Simulation summary

Fe9CoPt2 (space group C2/m) was studied in EAM (force field), where its average volume per atom equals 11.5 Å³ per atom.
CoPt2Cu2 (space group No. 164) (under uniaxial strain of +2.4% in the [0001] direction, other dimensions fixed) was studied in DFT (PBEsol), where its mean nearest-neighbour distance equals 2.600 angstrom, its shortest bond length from Pt to its first coordination sphere equals 2.636 angstrom and its d_max from Pt to its first coordination shell equals 2.710 angstrom.
Within sX-LDA, CuAgIn2S3Te (space group No. 8) is found to have a calculated direct band gap of 0.706 eV.
Gd3SbO3 (space group C2/m) (at 20 GPa) was studied in HSE06 hybrid DFT (remark: not the ground state), where its calculated E_gap equals 1.03 eV.
Within r2SCAN+D4, β-As2Te3 ((0001) biaxial strain, ε = +0.75%) is found to have an average volume per atom of 28.4 Å³ per atom. Measurements on unstrained As2Te3 (C2/m) find a volume of 28.47 Å³/atom (diffraction).
MoCu5 (space group P-62m) was studied in DFT (PBEsol), where its enthalpy of formation equals 0.22 eV per atom.
Within r2SCAN meta-GGA, Cs2LiScCl6 (space group No. 225) is found to have a mass density of 3.252 g/cm³, a mean nearest-neighbour distance of 2.742 angstrom, a lattice parameter a of 10.27 angstrom and an average Sc-site bond length (6 nearest neighbors) of 2.504 angstrom.
TiAlN2 (space group P3m1) was studied in r2SCAN meta-GGA, where its DOS within ~0.4 eV of EF equals 0.434 states/eV per atom.
Cd4SnTe5 (space group No. 44) was studied in r2SCAN meta-GGA, where its electron band mass equals 0.54 m_0.
LaAlTiO5 (space group No. 15) ((001) biaxial strain, ε = +3%) was studied in HSE06 hybrid DFT, where its calculated E_gap equals 5.10 eV.
Within DFT (PBEsol), ScRhPtSn (space group I-4m2) (remark: doubtful: the average over energy may be far from the value at the Fermi level itself, and can even change the other way) is found to have a DOS within ~0.2 eV of EF of 0.374 states/eV per atom.
RuAl2 (space group No. 225) (constrained to the PtAl2 lattice) was studied in PBEsol+DMFT, where its largest screened d-shell local moment in the paramagnetic phase equals 0.043 Bohr magnetons, its highest instantaneous on-site magnetic moment of the d electrons equals 1.362 Bohr magnetons and its ratio of the quasiparticle effective mass to the band mass equals 1.098.